Computed values

Calculations on ScN (#194) (P = 10 GPa) with PET-OMAD-S (machine-learned potential) yield a cell volume per atom of 12.4 A^3/atom. Experiment gives ScN (Fm-3m) at ambient pressure a volume of 10.94 Å³/atom (diffraction).
Calculations on CdZn3SO3 (Pm) (+1.5% biaxial strain in the (001) plane) with PBEsol yield a unit-cell edge length a of 5.555 Å, a lattice constant b of 3.516 Å, a c of 6.127 Å, a mass density of 5.396 g/cm3, a mean nearest-neighbour (NN) spacing of 2.032 Å and a shortest Cd nearest-neighbour distance of 2.171 Å.
With PBEsol, we obtain for CsCu2Cl3 (Cmcm) a reciprocal of the direction-averaged inverse hole effective mass of 3.082 mₑ.
With PBEsol+U, we obtain for TiLuSi (#129) a density of electronic states g(E) within roughly 0.2 eV on either side of the Fermi level of 0.899 states/eV per atom.
Calculations on ZrRu3Si2Ge2 (Pm) with PBE yield a formation energy of -0.35 eV atom⁻¹.
Calculations on ordered Si0.5Ge0.5 (#12) with PET-OMat-S (machine-learned potential) yield an arithmetic mean of the Voigt and Reuss shear moduli of 52.61 GPa, a modulus of elasticity (Hill average) of 126.8 GPa, a ν_VRH of 0.206, an empirically estimated Vickers hardness of 7.943 GPa, a longitudinal wave velocity of the polycrystalline aggregate of 6.104 km/s and a S-wave velocity of the polycrystalline material of 3.716 km/s.
With LDA, we obtain for Ir3Ti2Li3B (#160) (keeping the Li3Zr2Ir3B lattice) a magnetic moment of 0.00 Bohr magnetons per atom.
Calculations on K2PdO2 (Immm) with PW91 yield a cell volume per atom of 17.8 A^3/atom.
Calculations on ordered Ge0.25Si0.75O2 (#71) with HSE06 yield a theoretical minimum vertical band gap of 5.427 eV.
Calculations on Nb2CaO6 (#60) with LDA yield a cell volume per atom of 12.0 A^3/atom. In the lab, Nb2CaO6 (Pbcn) shows a volume of 12.41 Å³/atom (diffraction).
Calculations on TiGe3O8 (#12) with rigid-ion Morse (force field) yield a cell volume per atom of 9.7 A^3/atom.
Calculations on ordered W0.25Mo0.75S2 (#25) ((001) plane strained biaxially by +1.6%) with PBE+D3(BJ) (remark: doubtful) yield a conduction-band effective mass of 0.75 mₑ.
Calculations on Mg2SiO4 (#227) (+5.4% shear deformation between [001] and [110]) with rigid-ion Morse (force field) yield a softest optical mode frequency at q = 0 (negative if unstable) of 214.8 cm-1.
With GW (G0W0@PBE), we obtain for K2As2SnS6 (P-3) (+1.5% uniaxial strain along [11-20]) a theoretical minimum vertical band gap of 2.578 eV.
With PET-OMat-S (machine-learned potential), we obtain for AlAg2Co2As (#156) a stiffness matrix element C44 of 27.42 GPa.
With PBE, we obtain for CoCu (#164) (keeping the RhCo lattice) a mean nearest-neighbour (NN) spacing of 2.546 Å and a mean distance between the copper site and the 12 closest atoms of 2.651 Å.
Calculations on β-Cr2N (#162) ((0001) plane strained biaxially by +1.5%) with PBEsol yield a unit-cell edge length a of 4.789 Å, a c of 4.289 Å, a mass density of 6.902 g/cm3, a mean nearest-neighbour (NN) spacing of 1.909 Å, a shortest N nearest-neighbour distance of 1.904 Å and a longest N–neighbour distance in the first coordination sphere of 1.928 Å. Experiment gives unstrained Cr2N (hexagonal, P-31m) a density of 6.51 g/cm³ (theoretical density). Experiment gives unstrained Cr2N (ε, hexagonal, P-31m) a = 4.8, c = 4.47 Å.
Calculations on delta-HAlO2 (#31) (P = 10 GPa) with PET-OMAD-S (machine-learned potential) (remark: doubtful) yield a cell volume per atom of 6.7 A^3/atom. Experiment gives HAlO2 (Pmn21) at ambient pressure a volume of 7.05 Å³/atom (diffraction).
Calculations on Ru5Nb2Ti3 (#10) (uniaxial strain ε = -0.8% along [100]) with r²SCAN yield a density of electronic states g(E) within roughly 0.2 eV on either side of the Fermi level of 0.618 states/eV per atom, a total energy per atom referenced to zero strain of 0.912 meV atom⁻¹ and a σ (uniaxial, tension positive) of -2.247 GPa.
With LAK, we obtain for ordered Nb0.5Ta0.5C (#123) a formation energy of -0.65 eV atom⁻¹.
With PBEsol, we obtain for spinel Ga2ZnO4 a theoretical minimum vertical band gap of 2.406 eV.
Calculations on ordered Sn0.2Si0.8 (#8) ((001) plane strained biaxially by -2.4%) with GFN1-xTB (tight binding) yield a cell volume per atom of 23.0 A^3/atom.
With RPBE, we obtain for SnAl2BaO6 (#155) a theoretical energy band gap of 0.38 eV.
Calculations on RbH8InN4 (#85) ((001) plane strained biaxially by +0.75%) with PBEsol yield a (001) out-of-plane strain of -0.575 %.